Ga3In4As7 (P1), neutral As vacancy (site 2 of 7), 28-atom cell / HSE06 (remark: doubtful) / net spin moment of the cell: 0.000 μB / largest spin moment on one atom: 0.000 μB
SnAl3PdMg3Ge (P-6) / PBEsol / formation energy: -0.34 eV per atom
SnCuPd2 (P4/mmm) / r2SCAN / density of states within about 0.4 eV of the Fermi level: 0.397 states/eV per atom
SnCaK2O4 (P2/m), neutral K-on-Ca antisite defect, 32-atom cell / r2SCANh / calculated widest gap near the Fermi level: 2.967 eV / calculated gap between filled and empty levels: 0.290 eV / net spin moment of the cell: 1 μB / largest spin moment on one atom: 0.206 μB
tetragonal H4NBr, freestanding sheet, 2 layers / LDA / cleavage energy: 0.51 J/m²
Bi2CaLi2Na2(11-20) surface (R-3m), 4.9 Å film / PBEsol / calculated band gap: 0.35 eV
Fe2PbP4O14 (P-1) / r2SCAN+rVV10 (remark: not the ground state) / largest spin moment on one atom: 4.126 μB
Al3InP3As (Pmm2), C substitutional on P (site 3 of 3), 1 in 12 / HSE06 / calculated widest gap near the Fermi level: 1.783 eV / calculated gap between filled and empty levels: 0.000 eV
Cu3YSe3 (R-3), Zn substitutional on Cu, 1 in 12 / r2SCAN+D3(BJ)-ATM+SOC / calculated widest gap near the Fermi level: 1.213 eV / calculated gap between filled and empty levels: 0.000 eV [expt.: undoped Cu3YSe3 (trigonal, P-3): band gap 0.88 eV (thermal gap from conductivity)]
Sn7Ir3 (Im-3m), Pt substitutional on Ir, 1 in 12 / TM / density of states within about 0.4 eV of the Fermi level: 0.339 states/eV per atom
SnPb4SSe4(110) surface (I4/m), 13.5 Å film / HSE06 / mean distance to the nearest neighbour: 2.829 Å / distance between the film's outermost nuclei: 12.01 Å / shortest distance between two atoms: 2.750 Å
WSTe (F-43m) / HSE12s (remark: doubtful: the cell's symmetry or starting geometry may have kept it from a lower structure) / density of states within about 0.4 eV of the Fermi level: 0.566 states/eV per atom
In2Te3 (P1), sheet, 3 layers / rVV10 / cleavage energy: 0.40 J/m²
orthorhombic SnCaO3 / LDA / calculated widest gap near the Fermi level: 2.458 eV / calculated gap between filled and empty levels: 2.458 eV [expt.: band gap 4.6 eV (powder, diffuse reflectance)]
Ga2Ni4La2Ca (C2/m) / SOGGA / density of states within about 0.4 eV of the Fermi level: 0.676 states/eV per atom
VB (P21/m) / PBEsol / volume: 8.9 Å³ per atom [expt.: VB (Cmcm): volume 9.16 Å³/atom (295 K, diffraction)]
Rb2PdP2 (Cmcm), neutral P interstitial, 30-atom cell / WC / calculated gap between filled and empty levels: 0.234 eV
Mo2ScCsO8 (P-3m1), W substitutional on Mo, 1 in 6 / r2SCAN+rVV10 / calculated widest gap near the Fermi level: 4.184 eV / calculated gap between filled and empty levels: 4.184 eV
Y3Te2S2(001) surface (C2/m), 21.5 Å film / HSEsol / work function: 4.12 eV
FrSeO2F (P21/m), (010) surface, 13.2 Å film / BEEF-vdW (remark: doubtful: it includes the strain energy of another functional's geometry) / surface energy: 0.22 J/m²
Mo2WNb3, (010)-cut slab, about 8 Å thick ({100} on the underlying tetragonal axes), with Cu for the outermost Mo / HSE06 / calculated band gap: 0.00 eV
B19 RhMo / PBEsol / formation energy: -0.22 eV per atom
Cu2SrO3 (Cmmm) / SG4 / density of states within about 0.4 eV of the Fermi level: 0.305 states/eV per atom
SnSi3 (C2/m), Ga substitutional on Sn, 25% Ga / LDA / density of states within about 0.4 eV of the Fermi level: 0.118 states/eV per atom
AlAgSiSe4 (I-4), Zn substitutional on Ag, 1 in 5 / r2SCAN+rVV10 / substitution energy: 0.93 eV
Ni4TiZrHfAs3P (Pm) / PBEsol / volume: 14.8 Å³ per atom
CoCu2GeO5 (C2/m) / optB88-vdW / density of states within about 0.4 eV of the Fermi level: 0.579 states/eV per atom / spin polarisation near the Fermi level: -35.56 % / largest spin moment on one atom: 2.535 μB
Ga3Pt2Mg4(100) surface (C2/m), 13.6 Å film / PBEsol / work function: 3.15 eV
BiCuBa(110) surface (I41md), 5.0 Å film / HISS / calculated smallest direct gap: 0.944 eV
SnZrS3Se (Imm2), neutral Sn vacancy, 24-atom cell, from the pure elements / MS2 (remark: doubtful: it includes the strain energy of another functional's geometry) / formation energy: 3.15 eV
NbRhPtCu (I-4m2), (100) surface, 3.9 Å film / LDA / density of states within about 0.2 eV of the Fermi level: 0.527 states/eV per atom
Nb4CoIr3 (Pm) / MACE-MPA-0 (machine-learned potential) / shear modulus (Hill average): 64.74 GPa / Young's modulus (Hill average): 177.3 GPa / highest zone-centre vibration of the computed cell: 204.3 cm⁻¹ / Poisson's ratio (Hill average): 0.370 / longitudinal speed of sound in a polycrystal: 4.871 km/s / transverse speed of sound in a polycrystal: 2.215 km/s